DFT results

When Lu<sub>3</sub>Ga<sub>5</sub>O<sub>12</sub> garnet is calculated with r²SCAN, the G is 92 GPa and the modulus of elasticity is 237 GPa.
When the gallium titanium nitride Ga<sub>2</sub>Ti<sub>5</sub>N<sub>3</sub> (space group R-3m, #166) is calculated with r²SCAN, the G is 122 GPa and the modulus of elasticity is 301 GPa.
We ran r²SCAN on the calcium nickel ruthenium boride CaNiRuB<sub>2</sub> (space group Fdd2, #43) and found that its G is 61 GPa and its modulus of elasticity is 161 GPa.
We ran r²SCAN on the Tb-Rh-Al compound Tb<sub>2</sub>RhAl<sub>3</sub> (space group P6<sub>3</sub>/mmc, #194) and found that its G is 63 GPa and its modulus of elasticity is 156 GPa.
We ran r²SCAN on BaCrO4 (space group Pnma) and found that its G is 13 GPa and its modulus of elasticity is 37 GPa.
When the Rb-Au-In compound RbAu<sub>3</sub>In<sub>4</sub> (space group P4/mmm, #123) is calculated with r²SCAN, the G is 16 GPa and the modulus of elasticity is 42 GPa.
We ran r²SCAN on TiOF<sub>2</sub> (space group P4/mmm, #123) and found that its G is 76 GPa and its modulus of elasticity is 194 GPa.
When beta-Mn-type Mo<sub>3</sub>Al<sub>2</sub>C is calculated with r²SCAN, the G is 91 GPa and the modulus of elasticity is 241 GPa.
We ran r²SCAN on the Fe-Pt compound Fe<sub>7</sub>Pt<sub>6</sub> (space group R-3m, #166) and found that its G is 61 GPa and its modulus of elasticity is 167 GPa.
We ran r²SCAN on the magnesium hafnium nitride MgHf<sub>3</sub>N (space group Cmcm, #63) and found that its G is 78 GPa and its modulus of elasticity is 194 GPa.
When AgCuHgSiS<sub>4</sub> (space group Pc, #7) is calculated with r²SCAN, the G is 22 GPa and the modulus of elasticity is 60 GPa.
When Zn3Al2SeS5 (space group R3) is calculated with r²SCAN+rVV10, the G is 29 GPa and the modulus of elasticity is 75 GPa.
We ran r²SCAN+rVV10 on the Ba-Zn-Al compound BaZn<sub>3</sub>Al<sub>2</sub> (space group P6/mmm, #191) and found that its G is 34 GPa and its modulus of elasticity is 85 GPa.
We ran r²SCAN on the Fe-Co compound Fe<sub>5</sub>Co<sub>2</sub> (space group R-3m, #166) and found that its G is 109 GPa and its modulus of elasticity is 276 GPa.
We ran r²SCAN on the strontium rhodium boride SrRh<sub>2</sub>B<sub>2</sub> (space group Fddd, #70) and found that its G is 63 GPa and its modulus of elasticity is 166 GPa.
We ran r²SCAN+rVV10 on the lead telluride PbTe<sub>2</sub> (space group I4/mcm, #140) and found that its G is 18 GPa and its modulus of elasticity is 47 GPa.
When Ta6Zn7 (space group R-3m) is calculated with r²SCAN, the G is 112 GPa and the modulus of elasticity is 278 GPa.
When the cesium hafnium sulfide Cs<sub>6</sub>HfS<sub>4</sub> (space group P6<sub>3</sub>mc, #186) is calculated with r²SCAN+rVV10, the G is 8 GPa and the modulus of elasticity is 19 GPa.
We ran r²SCAN+rVV10 on the thallium tin selenide Tl<sub>4</sub>SnSe<sub>3</sub> (space group I4/mcm, #140) and found that its G is 18 GPa and its modulus of elasticity is 48 GPa.
We ran r²SCAN on the scandium selenide ScSe<sub>2</sub> (space group C2/m, #12) and found that its G is 28 GPa and its modulus of elasticity is 70 GPa.
When La3BiO6 (space group P21/c) is calculated with r²SCAN, the G is 33 GPa and the modulus of elasticity is 87 GPa.
When the La-Ru-Ag compound La<sub>3</sub>RuAg (space group Pnma, #62) is calculated with r²SCAN+rVV10, the G is 9 GPa and the modulus of elasticity is 25 GPa.
When Fe2AlB2 (space group Cmmm) is calculated with r²SCAN, the G is 157 GPa and the modulus of elasticity is 383 GPa. In the lab, it shows a shear modulus of 107.7 GPa (298 K, mechanical resonance) and a Young's modulus of 264.5 GPa (298 K, mechanical resonance).
When BaGe<sub>7</sub>N<sub>10</sub> (space group Pc, #7) is calculated with r²SCAN, the G is 72 GPa and the modulus of elasticity is 182 GPa.
We ran r²SCAN on the Mn-Co-Ga compound MnCo<sub>5</sub>Ga<sub>6</sub> (space group Immm, #71) and found that its G is 69 GPa and its modulus of elasticity is 182 GPa.
When the cobalt aluminum oxide CoAl<sub>3</sub>O<sub>6</sub> (space group R3, #146) is calculated with r²SCAN+U+rVV10, the G is 166 GPa and the modulus of elasticity is 412 GPa.
When WFe<sub>2</sub> Laves phase is calculated with r²SCAN, the G is 120 GPa and the modulus of elasticity is 307 GPa.
We ran r²SCAN+rVV10 on Y<sub>8</sub>C<sub>3</sub>N (space group R-3m, #166) and found that its G is 33 GPa and its modulus of elasticity is 85 GPa.
When the barium holmium nickel oxide BaHo<sub>2</sub>NiO<sub>5</sub> (space group Immm, #71) is calculated with r²SCAN+U, the G is 79 GPa and the modulus of elasticity is 202 GPa.
When the magnesium vanadium oxide MgV<sub>2</sub>O<sub>5</sub> (space group Cmcm, #63) is calculated with r²SCAN+U, the G is 42 GPa and the modulus of elasticity is 111 GPa.
When the Ta-Ni-Al compound TaNi<sub>4</sub>Al<sub>3</sub> (space group Im-3m, #229) is calculated with r²SCAN, the G is 81 GPa and the modulus of elasticity is 212 GPa.
When the zirconium aluminum nitride Zr<sub>3</sub>AlN (space group Pm-3m, #221) is calculated with r²SCAN, the G is 19 GPa and the modulus of elasticity is 55 GPa.